Compound; Space group; Case; Functional; Remark; Result; expt.
La₄MnOS₆; P6₃mc, #186; -; DFT (r2SCAN); not the ground state; volume per atom 22 Å^3/atom; volume = 22.12 Å³/atom (diffraction)
In₃GaP₄; P3m1, #156; +2% axial strain in the [11̄00] direction; HSE06@PBE; -; calculated minimum direct band gap 0.961 eV; In0.75Ga0.25P (P63mc): band gap = 1.6 eV (nanostructure, 10 K, photoluminescence assigned to band-to-band emission)